formula, space group, case, method, remark, result, measured
Cd2BeS2Te, "I-4m2, no. 119", -, r²SCAN+rVV10, -, formation energy from the elements -0.7 eV per atom, -
TiAg5, "P4/mmm, no. 123", -, HSE06, -, bulk modulus B_0 94 GPa, -
Ca2ZnSi, "Amm2, no. 38", -, optB88-vdW, -, density of states within about 0.2 eV of the Fermi energy 0.550 states/eV per atom; mean carrier speed at the Fermi energy 3.214 10⁵ m/s, -
Pt2AuAl, "P4/mmm, no. 123", fixed Pt2CuAl cell, r2SCAN, -, lowest zone-center optical phonon frequency (negative if imaginary) 97.52 cm⁻¹, -
PbCu2SiSe2Te2, "C2, no. 5", -, PET-MAD-S 1.6 (machine-learned potential), -, formation energy from the elements -0.3 eV per atom, -
Cd2MgZn3S2Se4, "P1, no. 1", -, PBEsol, -, hole conductivity effective mass (directional harmonic mean) 0.300 m_e; isotropic shear modulus μ (Hill approximation) 21.85 GPa; E_VRH 58.50 GPa; highest Γ-point phonon frequency of the simulation cell 346.8 cm⁻¹; excess enthalpy over a mechanical mixture of Imm2 CdZn2SSe2 and Imm2 CdMg2SSe2 4.798 meV/atom; isotropic Poisson ratio (VRH) 0.339, -
2H-NbSe2, "P63/mmc, no. 194", -, r²SCAN+rVV10, -, lowest zone-center optical phonon frequency (negative if imaginary) 18.54 cm⁻¹, -
InGa3As2Sb2, R3m, +3% biaxial strain in the (11-20) plane, PBEsol, -, cell volume per atom 28 Å3/atom, -
CoNi5, "Cmmm, no. 65", -, vdW-DF-cx, doubtful: it includes the strain energy of another functional's geometry, formation energy from the elements 0.0 eV per atom, -
KAuGe2, "P4/mmm, no. 123", -, HSE06, -, electron effective mass 0.42 m_e, -
SrAuSb, "P-6m2, no. 187", -, PET-MAD-S 1.6 (machine-learned potential), -, isotropic shear modulus μ (Hill approximation) 29.73 GPa; E_VRH 74.81 GPa; elastic constant C11 127.1 GPa; elastic constant C12 58.25 GPa; elastic constant C13 20.01 GPa; elastic constant C33 61.06 GPa, -
Ag3Te2, "P-3m1, no. 164", -, PBEsol, -, intrinsic resistivity at 300 K 30 uOhm cm, -
A15 Mo3Si, Pm-3n, -, LDA, -, formation energy from the elements -0.4 eV per atom, "formation enthalpy = -125.2 kJ/mol (298 K, combustion calorimetry)"
NaBrF2, "P63/mmc, no. 194", -, PET-MAD-S 1.6 (machine-learned potential), -, lowest zone-center optical phonon frequency (negative if imaginary) -42.51 cm⁻¹, -
Sn5S4Se, "R-3m, no. 166", fixed Pb5S4Se cell, r2SCAN, -, calculated band gap 0.0 eV, "SnS0.8Se0.2 (alloy, orthorhombic, Pnma): smallest direct gap = 1.2 eV (film, UV-Vis transmission)"
Lu2O3, "R-3, no. 148", -, PET-OMAD-S+D3(BJ) (machine-learned potential), -, isotropic average of the lattice thermal conductivity tensor at 300 K 1.862 W/mK; lattice thermal conductivity κ_⊥ (normal to c) at 300 K 2.090 W/mK; κ_ph ∥ c at 300 K 1.406 W/mK; Tr(κ_L)/3 at 300 K with zero isotopic mass variance 1.862 W/mK, "Lu2O3 (bixbyite, Ia-3): thermal conductivity = 12.6 W/(m K), thermal conductivity = 12.5 W/(m K) (303 K, undoped); Lu2O3 (cubic, Ia-3): thermal conductivity = 12.5 W/(m K)"